First-principles data

According to GFN1-xTB (tight binding), a neutral Si vacancy (site 1 of 2) in SnSi6Ge7 (R3) (28-atom cell) has a calculated widest gap near the Fermi level of 0.315 eV and a calculated gap between filled and empty levels of 0.000 eV.
At the DFT-r2SCAN level, the (110) surface of AuInSn2 (P4/mmm) (7.3 Å film) (remark: doubtful) shows a density of states within about 0.2 eV of the Fermi level of 0.475 states/eV per atom.
In the lab, PdHg (P4/mmm) shows a volume of 16.91 Å³/atom (diffraction). At the DFT-PBE level, potarite (PdHg) shows a volume of 18.2 Å³/atom.
At the DFT-PBE level, the monoclinic FeSiO$_3$ (001) surface (#15) (9.9-Å-thick slab) shows an electron affinity of 4.67 eV.
According to DFT-r2SCAN, the (10-10) surface of L11 NiCu (R-3m) (5.7 Å film) has a work function of 4.80 eV.
At the DFT-PBE level, the (0001) surface of Sr3CrN3 (P63/m) (10.5 Å film) (remark: doubtful) shows a mean distance to the nearest neighbour of 2.113 Å, a distance between the film's outermost nuclei of 7.827 Å and a shortest distance between two atoms of 1.725 Å.
According to HSE06@PBE, the trigonal InGaAlAs$_3$ (11-20) surface (#156) (8.2-Å-thick slab) has a calculated smallest direct gap of 1.881 eV.
According to DFT-PBEsol, Ru$_{Pt}$ (next to 5 Al, 3 Cu and 3 Pt) in trigonal Pt$_2$CuAl$_2$ (#156) (1 out of 12) has a density of states within about 0.4 eV of the Fermi level of 0.443 states/eV per atom.
At the r²SCAN+D3(BJ)-ATM level, the corundum V$_2$O$_3$ (0001) surface (#167) (4.7-Å-thick slab) shows a density of states within about 0.2 eV of the Fermi level of 0.580 states/eV per atom.
At the PW91 level, rhombohedral BiP (#160) (remark: doubtful: it includes the strain energy of another functional's geometry) shows an energy of formation of 0.08 eV/atom.
At the DFT-PBE level, the monoclinic Fe$_2$Ni$_3$Al$_5$ (010) surface (#12) (5.9-Å-thick slab) (remark: doubtful) shows a work function of 4.89 eV.
At the PET-MAD-S 1.6 (machine-learned potential) level, the trigonal ordered AlP$_{0.5}$As$_{0.5}$ (11-20) surface (#156) (7.9-Å-thick slab) shows a surface energy of 0.81 J/m2.